Computed values

With HSE, we obtain for lanthanum yttrium gallium nitride (LaY2Ga3N6) [C2, No. 5] a theoretical band gap of 3.6 eV.
With HSE, we obtain for a slab cut parallel to the (001) plane of cobalt rhodium telluride (CoRh2Te4) (approximately 12 Å thick, indexed in the unit cell of the ordered structure) a theoretical band gap of 0.0 eV.
With HSE06+D3(BJ), we obtain for vanadium tin platinum selenide (V2SnPt2Se10) [Cm, No. 8] a theoretical band gap of 0.0 eV.
Calculations on a two-dimensional crystal of InGa5Se2S4 [Cm, No. 8] (1-layer slab) with r2SCAN+D3(BJ) yield a theoretical band gap of 2.5 eV.
With r2SCAN+SOC, we obtain for a (001)-oriented surface of Ti6AuGa5 intermetallic [Immm, No. 71] (5.9 Å thick) a theoretical band gap of 0.0 eV.
Calculations on CdIrAlSn intermetallic [Cmc21, No. 36] with r²SCAN yield a theoretical band gap of 0.0 eV.
Calculations on the (100) surface of BaS3 [Aea2] (10.3 Å film) with HSE yield a theoretical band gap of 2.2 eV. Measurements on BaS3 (P-421m) find a band gap of 2.6 eV (film, 295 K, optical transmission).
With HSE12s, we obtain for Y2LuSc3Pd6 [Immm] a theoretical band gap of 0.0 eV.